Simulation summary

In the lab, BiFeO3 (R3c) shows a volume of 12.46 Å³/atom (298 K, diffraction). PET-OMat-S (machine-learned potential) gives rhombohedral BiFeO3 [R3c] (remark: not the ground state) a volume of 13 A^3/atom.
DFT (r2SCAN) gives orthorhombic Ge7C [Amm2, no. 38] a volume of 21 A^3/atom.
Experimentally, CuBr (F-43m) has a volume of 23.03 Å³/atom (diffraction). PBE+U gives γ-CuBr [F-43m] a volume of 24 A^3/atom.
DFT (LDA) gives monoclinic TiZr5N6 [C2/m, no. 12] a volume of 11 A^3/atom.
DFT (PBEsol) gives cubic Sr4SeS3 [Pm-3m, no. 221] a volume of 28 A^3/atom.
MACE-MPA-0 (machine-learned potential) predicts that rhombohedral CuAlTi2O6 [R3, no. 146] has a volume of 10 A^3/atom.
In experiments on unstrained NbN (P63/mmc), the volume is 10.55 Å³/atom (diffraction). DFT (PBEsol) predicts that δ′-NbN [P63/mmc, no. 194] (+1.6% [0001] uniaxial strain) has a volume of 11 A^3/atom.
In experiments on BP (F-43m), the volume is 11.68 Å³/atom (diffraction). PET-MAD-S 1.6 (machine-learned potential) gives zinc-blende BP a volume of 12 A^3/atom.
Measurements on PbTiO3 (P4mm) find a volume of 12.63 Å³/atom (diffraction). SevenNet-0+D3(BJ) (machine-learned potential) predicts that orthorhombic PbTiO3 [Amm2, no. 38] has a volume of 13 A^3/atom.
DFT (PBE) predicts that tetragonal Sr2TiRuO6 [I4/m, no. 87] has a volume of 12 A^3/atom.
DFT (PBEsol) gives monoclinic In4Ga3P3Sb4 [Cm, no. 8] (P = 1.5 GPa) a volume of 27 A^3/atom.
SevenNet-0 (machine-learned potential) predicts that rhombohedral IrCoSi4 [R-3m, no. 166] (P = 2 GPa) has a volume of 14 A^3/atom.
DFT (PBE) gives L12 FePd3 [Pm-3m, no. 221] a volume of 15 A^3/atom.
MACE-MPA-0+D3(BJ) (machine-learned potential) predicts that tetragonal SrHfO3 [I4/mcm, no. 140] has a volume of 14 A^3/atom.
SevenNet-l3i5 (machine-learned potential) gives monoclinic Sc2Y3AlN6 [P2/m, no. 10] a volume of 13 A^3/atom.
DFT (r2SCAN) gives half-Heusler ZrCoBi (+4.5% isotropic strain within the (110) plane) a volume of 21 A^3/atom.
Measurements on Sb (Pm-3m) at ambient pressure find a volume of 31.55 Å³/atom (diffraction). DFT (r2SCAN) gives simple cubic Sb (P = 2 GPa) a volume of 28 A^3/atom.
PET-OMat-S (machine-learned potential) gives hexagonal KSe [P-62m, no. 189] a volume of 36 A^3/atom.
Experiment gives Pt3Zn (Pm-3m) a volume of 14.75 Å³/atom (diffraction). DFT (LDA) gives L12 Pt3Zn [Pm-3m] a volume of 14 A^3/atom.
SevenNet-0 (machine-learned potential) predicts that orthorhombic Cu6SnGe [Pmm2, no. 25] (+1% [001] uniaxial strain) has a volume of 14 A^3/atom.
PET-MAD-S 1.6 (machine-learned potential) gives Si2GeSn [Pmm2] a volume of 24 A^3/atom.
r2SCAN+D3(BJ) gives orthorhombic NbW2MoSe8 [Pmm2, no. 25] a volume of 21 A^3/atom.
Experimentally, unstrained Li2SrSnS4 (I-42m) has a volume of 21.94 Å³/atom (296 K, diffraction). CHGNet 0.3.0 (machine-learned potential) gives tetragonal Li2SrSnS4 [I-42m, no. 121] (+2.4% [100] uniaxial strain) a volume of 23 A^3/atom.
When VN (Fm-3m) is measured, the volume is 8.79 Å³/atom (diffraction). DFT (PBE) gives hexagonal VN [P63mc, no. 186] a volume of 11 A^3/atom.